First-principles data

DFT-r2SCAN predicts that Mg7Ga in Fm-3m, cubic has a V/N of 21.6 Å^3/atom.
rev-vdW-DF2 predicts that KCuSe2 in P4/mbm, tetragonal (ISPIN = 1) has a V/N of 25.5 Å^3/atom.
DFT-r2SCAN gives Zn(SCN)2 in C2/m, monoclinic a V/N of 17.7 Å^3/atom.
DFT-r2SCAN gives CaPd in Cmcm, orthorhombic a V/N of 23.1 Å^3/atom.
r²SCAN+U gives CoTe6O13 in R-3, rhombohedral a V/N of 14.4 Å^3/atom. In the lab, it shows a volume of 14.15 Å³/atom (298 K, diffraction).
DFT-r2SCAN gives Nb3SiN in Cmcm, orthorhombic a V/N of 14.1 Å^3/atom.
DFT-r2SCAN gives ZrTi3N3 in R3m, rhombohedral a V/N of 11.6 Å^3/atom.
DFT-HSE06 gives BaCu2O2 in I41/amd, tetragonal a V/N of 16.6 Å^3/atom. When it is measured, the volume is 16.48 Å³/atom (diffraction).
optB86b-vdW gives SbI3Br2Cl6 in P-1, triclinic a V/N of 32.6 Å^3/atom.
DFT-r2SCAN gives Sc2TiRe3 in R-3m a V/N of 17.4 Å^3/atom.
r²SCAN+U gives zircon-type LuCrO4 a V/N of 12.6 Å^3/atom. As measured, LuCrO4 (I41/amd) has a volume of 12.71 Å³/atom (diffraction).
DFT-r2SCAN predicts that TlPr3O6 in Ia-3, cubic has a V/N of 17.2 Å^3/atom.